Calculated properties

Within HSE, Pt$_2$Ge$_2$TeSe [P2$_1$, no. 4] (+1% uniaxial strain along [010]) is found to have a volume of 19.5 Å³/atom. Within HSE, W5Mn [Cmmm] (remark: doubtful) is found to have a volume of 15.5 Å³/atom. In experiments on NaZnF3 (Pnma), the volume is 11.72 Å³/atom (293 K, diffraction). sodium zinc fluoride [R3c, no. 161] was studied in B3PW91, where its volume equals 12.4 Å³/atom. Within rigid-ion Morse (force field), SnSi$_3$O$_8$ [P2/m, no. 10] is found to have a volume of 9.2 Å³/atom.